Calculations on a sheet of MgP2SnS6 with DFT-r2SCAN yield a theoretical band gap of 2.14 eV. Calculations on TaNBr (space group P3m1) (under an applied pressure of 3 GPa) with PBE+D3(BJ) yield a theoretical band gap of 0.00 eV. Calculations on cubic perovskite PbTiO3 with mBJ yield a theoretical band gap of 2.18 eV. Calculations on KRbCd2O3 (space group R-3m) (under an applied pressure of 2 GPa) with DFT-HSE06 yield a theoretical band gap of 0.37 eV. Calculations on α-LiAlO2 with HSE06@PBE yield a theoretical band gap of 7.95 eV. As measured, ZnS (P63mc) has a band gap of 3.83 eV (8H). With HSE06@PBE, we obtain for 8H-ZnS (space group P6_3mc) a theoretical band gap of 3.41 eV. With PW91, we obtain for Sc2Y2Al3N7 (space group Cm) a theoretical band gap of 0.94 eV. With DFT-HSE06, we obtain for a two-dimensional structure of ZrPb3S8 (constrained to the ZrSn3S8 lattice) a theoretical band gap of 0.66 eV. With DFT-HSE06, we obtain for a two-dimensional structure of WSSe (ε_biax = -0.75% in plane) a theoretical band gap of 2.35 eV. Measurements on unstrained Se (grey (trigonal), P3121) find a band gap of 1.8 eV. With HSE06@PBE, we obtain for Se (space group P3_121) (under uniaxial strain of +1.5% in the [0001] direction, other dimensions fixed) (remark: doubtful: the k-points may have missed a band edge, or a crossing of bands) a theoretical band gap of 0.90 eV. With DFT-PBE, we obtain for Lu3Pt2PdBi3 (space group Imm2) a theoretical band gap of 0.00 eV. Calculations on HfZrO4 (space group P-4m2) (-3% biaxial strain parallel to (001)) with HSE06@PBE yield a theoretical band gap of 6.26 eV. Calculations on a sheet of SnSb2Te4 (+6% uniaxial strain in its plane, at right angles to a shortest lattice vector) with DFT-PBEsol (remark: doubtful: the gap is so narrow that the bands may be crossed or inverted) yield a theoretical band gap of 0.09 eV. Calculations on ScB4N5 (space group R3m) with DFT-PBEsol yield a theoretical band gap of 1.31 eV. Calculations on BiTaC2 (space group R3m) with PBE0 yield a theoretical band gap of 1.83 eV. Calculations on LuCl3 (space group P63/m) (on the lattice of LaCl3) with DFT-PBEsol yield a theoretical band gap of 4.33 eV. With r2SCAN0, we obtain for ZrPtS2Se2 (space group Pm) a theoretical band gap of 1.63 eV. Measurements on unstrained WSe2 (layer-type, P63/mmc) find a band gap of 1.2 eV. Calculations on 2H-WSe2 (+4.5% biaxial strain parallel to (0001)) with rSCAN yield a theoretical band gap of 0.62 eV. With DFT-PBE, we obtain for In2GaPSb2 (space group Imm2) ([100]–[001] shear strain: +5.4%) a theoretical band gap of 0.00 eV. Measurements on unstrained NaNbO3 (Pbcm) find a band gap of 3.4 eV (approximate typical value). With PBE0, we obtain for NaNbO3 (space group R3m) (+1.6% biaxial strain parallel to (0001)) a theoretical band gap of 4.53 eV. Calculations on B2Al4AsPSb4 (space group P3m1) with DFT-r2SCAN (remark: doubtful: so small a gap may close between the k-points) yield a theoretical band gap of 0.05 eV. Measurements on unstrained NiO (R-3m) find a band gap of 4.0 eV (powder, O K-edge x-ray emission and absorption). With DFT-PBEsol, we obtain for NiO (space group R-3m) (+3% biaxial strain parallel to (0001)) a theoretical band gap of 0.71 eV. Calculations on HfZrCl8 (space group P2) with optB88-vdW yield a theoretical band gap of 3.40 eV. With DFT-PBEsol, we obtain for CoAu2AgSn4 (space group P2/m) (uniaxial strain ε = +0.5% along [010]) a theoretical band gap of 0.00 eV.